DFT results

PBE+D3(BJ) predicts that the (10-11) surface of SrAl2Si2 in P-3m1 (13.0 Å film) has a work function of 3.53 eV.
PBEsol predicts that ordered Zr0.5Ti0.5O2 in Pmn2_1 has a calculated smallest direct gap of 3.387 eV. Experiment gives Zr0.5Ti0.5O2 (alloy, Pbcn) a band gap of 3.65 eV (diffuse reflectance at room temperature).
AM05 gives the (11-20) surface plane of ordered CdS0.75Te0.25 in R-3m (film thickness 9.7 Å) (remark: doubtful) a work function of 4.79 eV.
PBE predicts that the (110) surface plane of PtPdSi in F-43m (film thickness 10.1 Å) has a surface energy of 1.23 J/m2.
LDA gives selenium-site antimony (Sb(Se)) (site 1 of 3) in SnPtSSe3 in P3m1 (1 in every 12 substituted) a density of states within about 0.4 eV of the Fermi level of 0.289 states/eV per atom.
HSE06@PBE gives a two-dimensional crystal of bismuth bromide a calculated band gap of 3.78 eV.
MACE-MPA-0+D3(BJ) (machine-learned potential) predicts that InGa2N3 in Cm has a volume of 12.7 Å³/atom.
r2SCAN predicts that NiTeSe in P3m1 has a formation energy of -0.27 eV/atom.
PBE+D3(BJ) gives ordered Mo0.5W0.5Se2 in P-6m2 a lattice constant a of 3.278 Å and a lattice constant c of 12.76 Å.
LDA predicts that HfSn2S6 in C2/m (remark: doubtful: the gap is so narrow that the bands may be inverted) has a hole mass (harmonic mean over directions) of 0.444 m_e.
PBE+D3(BJ) predicts that Bi2SbAsSeTe5 in Pm has a volume of 30.5 Å³/atom.
HSE06@PBE predicts that a sheet of SnGe2Sb6Se6Te6 (remark: doubtful) has an ionization energy of 5.37 eV.
MACE-MPA-0 (machine-learned potential) predicts that Pt3Pd2 in R-3m has a formation energy of -0.03 eV/atom.
PBE gives the (010) surface plane of D011 nickel trialuminide (film thickness 11.1 Å) a mean distance to the nearest neighbour of 2.416 Å, a distance between the film's outermost nuclei of 9.899 Å and a shortest distance between two atoms of 2.361 Å.
MACE-MPA-0 (machine-learned potential) predicts that AlIn5WO12 in P1 has a volume of 12.3 Å³/atom.
PBE+D3(BJ) gives Mo3WSe12 in P4 (remark: doubtful: the cell and its end members may not have kept one structure) an energy of mixing from WSe3 and MoSe3 in the P4/ncc structure of -0.267 meV/atom.
PBE predicts that LaScGe2Si2 in P2 has a mean distance from La to its 12 nearest neighbours of 3.187 Å and a mean distance from Sc to its 12 nearest neighbours of 3.173 Å.
LDA gives NbV2B3 in I4/mmm (remark: doubtful: the cell and its end members may not have kept one structure) an energy of mixing from VB and NbB in the Fm-3m structure of 71.82 meV/atom.
PBE gives a two-dimensional crystal of ordered CrBr2.5Cl0.5 (remark: doubtful) an ionization energy of 6.23 eV.
PBEsol predicts that the (11-20) surface plane of MgZrSb2 in R-3m (film thickness 6.0 Å) has a density of states within about 0.2 eV of the Fermi level of 0.799 states/eV per atom.
PBE+U predicts that trirutile iron tellurate (remark: not the ground state) has a net magnetic moment of 1.10 μB/atom.
PBE predicts that tungsten-site rhenium (Re(W)) in WPt3 in I4/mmm (doped with 11.1% rhenium) has a density of states within about 0.4 eV of the Fermi level of 0.703 states/eV per atom.
LDA gives a two-dimensional crystal of AsPS3 in P2_1/c (4 monolayers) a calculated band gap of 1.60 eV.
PBE gives the (010) surface plane of ordered PbS0.2Se0.4Te0.4 in R3m (film thickness 8.8 Å) (remark: doubtful: it includes the strain energy of another functional's geometry) a surface energy of 0.24 J/m2.